NaVNbO4 (space group C2, no. 5) was studied in r2SCAN meta-GGA, where its largest local spin magnetic moment μ_spin equals 2.520 μ_B.

Experiment gives NiCO3 (R-3c) an ordered moment of 1.9 μB (for Ni, at 4.5 K, by neutron diffraction, on a powder). Within DFT (PBE), NiCO3 (space group R-3c) (remark: not the ground state) is found to have a largest local spin magnetic moment μ_spin of 1.642 μ_B.

Ag2MnSnS4 (space group I-42m, no. 121) was studied in revPBE, where its largest local spin magnetic moment μ_spin equals 4.070 μ_B.

Within DFT (PBE), Zr3TaFe8 (space group R3m, no. 160) is found to have a largest local spin magnetic moment μ_spin of 1.850 μ_B.

Within HSE03, an ultrathin sheet of FeI2 (isotropic in-plane strain of -2.4%) is found to have a largest local spin magnetic moment μ_spin of 3.564 μ_B.

Within PBE+U, AgPd2CrO4 (space group C2/c, no. 15) is found to have a largest local spin magnetic moment μ_spin of 1.940 μ_B.

CsAlMnO4 (space group Imm2) was studied in r2SCAN meta-GGA, where its largest local spin magnetic moment μ_spin equals 2.810 μ_B.

CaFeCO4 (space group Cccm) was studied in r2SCAN meta-GGA, where its largest local spin magnetic moment μ_spin equals 3.550 μ_B.

CsLiCoF4 (space group P4/mmm, no. 123) was studied in r2SCAN+rVV10, where its largest local spin magnetic moment μ_spin equals 2.516 μ_B.

NaMnNbO4 (space group P4322, no. 95) was studied in PBE+U, where its largest local spin magnetic moment μ_spin equals 4.590 μ_B.

MnGa2S4 (space group I-4, no. 82) ((101)-layered antiferromagnetic order) was studied in HSE06 hybrid DFT, where its largest local spin magnetic moment μ_spin equals 4.392 μ_B.

Sr3Cr2O6 (space group R-3c) was studied in PBE+U, where its largest local spin magnetic moment μ_spin equals 2.910 μ_B.

Ba3ScCoO6 (space group R-3c, no. 167) was studied in r2SCAN meta-GGA, where its largest local spin magnetic moment μ_spin equals 0.000 μ_B.

MnFeGa2F10 (space group C2/m) was studied in r2SCAN meta-GGA, where its largest local spin magnetic moment μ_spin equals 4.134 μ_B.

Within r2SCAN meta-GGA, NaNiGeO4 (space group P212121, no. 19) is found to have a largest local spin magnetic moment μ_spin of 1.980 μ_B.

Experiment gives CuF2 (P21/c) an ordered moment of 0.75 μB (for Cu, at 1.9 K, by neutron diffraction, on a powder). Within SCAN, monoclinic CuF2 (space group P21/c, no. 14) (remark: not the ground state) is found to have a largest local spin magnetic moment μ_spin of 0.814 μ_B.

KCuCoF5 (space group Imma, no. 74) was studied in r2SCAN meta-GGA, where its largest local spin magnetic moment μ_spin equals 2.890 μ_B.

Cs3MgCo2F9 (space group P63/mmc) was studied in PBE+U, where its largest local spin magnetic moment μ_spin equals 2.790 μ_B.

Within PBE+U, K2CoSiO4 (space group Pc) is found to have a largest local spin magnetic moment μ_spin of 2.690 μ_B.

CdMnSSe (space group P3m1, no. 156) ((10-11)-layered antiferromagnetic order) was studied in vdW-DF-C09, where its largest local spin magnetic moment μ_spin equals 4.351 μ_B.

Cr2OSBr2 (space group Pmm2, no. 25) was studied in DFT (PBE), where its largest local spin magnetic moment μ_spin equals 3.306 μ_B.

Ag2NiGe2O6 (space group Fdd2, no. 43) was studied in r2SCAN meta-GGA, where its largest local spin magnetic moment μ_spin equals 1.650 μ_B.

KCoO2 (space group I-4, no. 82) was studied in DFT (PBE), where its largest local spin magnetic moment μ_spin equals 2.172 μ_B.

Within DFT-LDA, CsCl-type HfCo is found to have a largest local spin magnetic moment μ_spin of 0.000 μ_B.

Within DFT (PBE), Sr2TiMnO6 (space group P4/mmm, no. 123) (remark: not the ground state) is found to have a largest local spin magnetic moment μ_spin of 2.554 μ_B.

Within PBE+U, Cu2MnHfF8 (space group I-4) is found to have a largest local spin magnetic moment μ_spin of 4.700 μ_B.

Within DFT (PBE), Co4Zr4Si7 (space group I4/mmm, no. 139) is found to have a largest local spin magnetic moment μ_spin of 0.000 μ_B.

CrFeP2O8 (space group P21/m, no. 11) was studied in PBE+U, where its largest local spin magnetic moment μ_spin equals 4.340 μ_B.

CoP2O4 (space group P42/mbc, no. 135) was studied in r2SCAN meta-GGA, where its largest local spin magnetic moment μ_spin equals 2.680 μ_B.

When LaFeO3 (orthorhombic perovskite, Pnma) is measured, the ordered moment is 4.6 μB (for Fe). LaFeO3 (space group P3m1, no. 156) was studied in DFT (PBE), where its largest local spin magnetic moment μ_spin equals 3.520 μ_B.

In experiments on BiFeO3 (R3c), the ordered moment is 3.8 μB (for Fe, approximate). BiFeO3 (space group R3c, no. 161) was studied in HSE06 hybrid DFT (remark: not the ground state), where its largest local spin magnetic moment μ_spin equals 4.255 μ_B.

Measurements on Nd2NiO4 (low-temperature tetragonal (LTT) Ruddlesden-Popper, P42/ncm) find an ordered moment of 3.2 μB (powder, for Nd, 1.5 K, earlier experiment). Nd2NiO4 (space group I4/mmm, no. 139) was studied in PBE+U (remark: not the ground state), where its largest local spin magnetic moment μ_spin equals 2.863 μ_B.